DFT results

At the HSEsol level, Sb₅ScTe₉ (P3m1) shows a computed smallest direct gap of 0.533 eV.

According to HSE06 hybrid DFT, alpha-BiF₃ has a computed smallest direct gap of 5.861 eV.

According to MGGAC, HgMg₅S₄Se₂ (P3m1) (-1.5% biaxial strain in the (11-20) plane) has a computed smallest direct gap of 2.239 eV.

At the DFT (PBEsol) level, Mg₃Pb₃SSe₅ (P3m1) shows a computed smallest direct gap of 0.757 eV.

According to rVV10, C₈H₉NO (P-1) has a computed smallest direct gap of 3.268 eV.

At the optB86b-vdW level, HgSeSn (R3m) shows a computed smallest direct gap of 1.416 eV.

At the mBJ level, GeLi₂Se₄Zn (I-42m) shows a computed smallest direct gap of 2.273 eV. When GeLi2Se4Zn (Pc) is measured, the band gap is 2.5 eV (powder, diffuse reflectance).

At the DSH level, C18H8N4O2 (C2/m) shows a computed smallest direct gap of 3.697 eV.

At the DD-RSH-CAM level, Ca₃O₉Ti₂Zr (P-3m1) shows a computed smallest direct gap of 5.115 eV.

At the HSE06+D3(BJ) level, Se (C222₁) shows a computed smallest direct gap of 2.064 eV. In the lab, Se (P3221) shows a smallest direct gap of 1.95 eV (at an unstated temperature).

According to GW (G₀W₀@HSE06), BrISn (Pnma) has a computed smallest direct gap of 3.627 eV.

At the GAM level, Li2HPS4 (P1) shows a computed smallest direct gap of 2.846 eV.

According to r2SCAN+rVV10, C₄H₇N₃S₂ (P2₁/c) (remark: doubtful: the cells may differ in a second way, such as a distortion that only some of them made, so their differences needn't come from the stated change) has a computed smallest direct gap of 1.607 eV.

At the B3LYP level, CMgN₂ (R-3m) (-2% uniaxial strain along [0001]) shows a computed smallest direct gap of 6.212 eV.

At the HSE06 hybrid DFT level, Ag₂MgSe₄Ti (I-4) shows a computed smallest direct gap of 2.435 eV, a hole mass (harmonic mean over directions) of 0.974 m_e, a shear modulus (Hill average) of 11.69 GPa, a Young's modulus (Hill average) of 32.43 GPa, an elastic constant C11 of 60.74 GPa and an elastic constant C12 of 42.21 GPa.

At the DFT-LDA level, a sheet of Hf3TeSeS4 shows a computed smallest direct gap of 1.171 eV.

At the HSE12 level, AgScSe₂ (P-3m1) (+2.25% biaxial strain in the (10-10) plane) shows a computed smallest direct gap of 2.667 eV.

At the HSE06 hybrid DFT level, CsO₃RbSn₂ (R-3m) shows a computed smallest direct gap of 1.849 eV and a median energy of the optical transitions of 5.976 eV.

According to DD-r2SCANH, face-centered cubic Ar (at 2 GPa) has a computed smallest direct gap of 14.14 eV. When Ar (solid, Fm-3m) at ambient pressure is measured, the band gap is 14.17 eV (exciton absorption spectrum).

At the r2SCAN meta-GGA level, chalcopyrite GeMgP₂ (at 4.5 GPa) shows a computed smallest direct gap of 1.547 eV. When GeMgP2 (sphalerite, F-43m) at ambient pressure is measured, the band gap is 2.0 eV.

At the HSE06 hybrid DFT level, Al₄Ga₃InN₈ (P3m1) shows a computed smallest direct gap of 2.623 eV and a hole mass (harmonic mean over directions) of 0.822 m_e.

According to rev-vdW-DF2, CdO₆Si₂Sn (R-3) (on the lattice of MgSnSi2O6) has a computed smallest direct gap of 1.500 eV.

At the SCAN level, orthorhombic BaCu₂Se₂ (+2.4% biaxial strain in the (001) plane) shows a computed smallest direct gap of 0.876 eV. In experiments on unstrained BaCu2Se2 (Pnma), the band gap is 1.63 eV (diffuse reflectance).

According to rVV10, C₆H₆AlIO₂ (P-1) (at 0.5 GPa) has a computed smallest direct gap of 2.917 eV.

At the QSGW level, ramsdellite-type O₂Ti shows a computed smallest direct gap of 5.298 eV. As measured, O2Ti (anatase, I41/amd) has a smallest direct gap of 3.5 eV.

According to PBEsol+D3(BJ), S₇Sb₂ (P-1) (-3% biaxial strain in the (001) plane, other dimensions held) has a computed smallest direct gap of 0.997 eV.

According to rev-vdW-DF2, C₄H₆O₂ (P2₁/c) (at 6 GPa) has a computed smallest direct gap of 4.771 eV.

According to RS-DDH, C₇H₅Cl₂NO₂ (P-1) has a computed smallest direct gap of 5.110 eV.

According to HSE06+D3(BJ), C₂₂H₁₂S₂ (P2₁) (+4.5% shear strain between [010] and [100]) (remark: doubtful: the cells may differ in a second way, such as a distortion that only some of them made, so their differences needn't come from the stated change) has a computed smallest direct gap of 2.013 eV and a hole mass (harmonic mean over directions) of 1.510 m_e.

According to DFT (PBEsol), Mg₈Se₁₆Si₃Ti (Pm) has a computed smallest direct gap of 1.762 eV.

At the r2SCAN meta-GGA level, H₆K₂Ru (P-3m1) shows a computed smallest direct gap of 0.570 eV.

At the HSE06 hybrid DFT level, AgInSe2 (P42/m) shows a computed smallest direct gap of 3.562 eV and a hole mass (harmonic mean over directions) of 1.074 m_e. Measurements on AgInSe2 (chalcopyrite, I-42d) find a band gap of 1.2 eV (298 K).